Computed values

r²SCAN predicts that Co3In4 (space group No. 166) has a largest sphere-integrated spin magnetic moment of 1.40 μ_B.

Experimentally, TeO2 (P41212) has a smallest direct gap of 3.79 eV (alpha-TeO2 (paratellurite), powder, diffuse reflectance spectroscopy) and an optical gap of 3.75 eV (α). GW (G0W0@r²SCAN) predicts that paratellurite (tellurium(IV) oxide) has a calculated direct band gap of 4.63 eV, a quasiparticle weight at the valence band maximum of 0.77, a quasiparticle weight at the conduction band minimum of 0.81, a calculated band gap including spin-orbit coupling of 4.47 eV and a calculated smallest direct gap including spin–orbit coupling (SOC) of 4.54 eV.

r²SCAN shifted to the HSE06 gap predicts that neodymium heptatantalate (NdTa7O19) (space group No. 188) has a RI (long-wavelength limit) of 2.16, a high-frequency dielectric constant of 4.65, a real refractive index (589 nm) of 2.21, a long-wavelength birefringence of 0.065, a Δn at 589 nm of 0.075 and a Vd of 29.

r²SCAN predicts that Sc6As3SeS2 (space group No. 12) has an imaginary part of the interband dielectric function at 0.5 eV of 6.7, an imaginary part of the interband dielectric function at 0.75 eV of 2.3, an imaginary part of the interband dielectric function at 1 eV of 1.3, an imaginary part of the interband dielectric function at 1.25 eV of 1.1, an imaginary part of the interband dielectric function at 1.5 eV of 2.3 and an imaginary part of the interband dielectric function at 2 eV of 5.1.

r²SCAN gives Ca2PdCu3Ge4 (space group No. 115) a 400–700 nm absorption cross section per volume of a sphere in water in the small-particle limit of 30 μm²/μm³ and a 700–1350 nm absorption cross section per volume of a sphere in water in the small-particle limit of 4.0 μm²/μm³.

r²SCAN predicts that CaScPd2Ga2 (space group No. 164) has a 400–700 nm absorption cross section per volume of a sphere in water in the small-particle limit of 23 μm²/μm³ and a 700–1350 nm absorption cross section per volume of a sphere in water in the small-particle limit of 6.6 μm²/μm³.

r²SCAN gives Ca3TaAs3O (space group No. 62) a V/N of 24 Å³ per atom.

r²SCAN+rVV10 predicts that LiTl2PS4 (space group Fddd) has a Li-site Vzz of -0.011 ×10²¹ V/m², an EFG asymmetry parameter η at the Li site of 0.26, a Li NQCC (absolute value) of 0.010 MHz, a highest-frequency Li NQR line of 0.005 MHz, a Tl-site Vzz of 13.9 ×10²¹ V/m² and an EFG asymmetry parameter η at the Tl site of 0.28.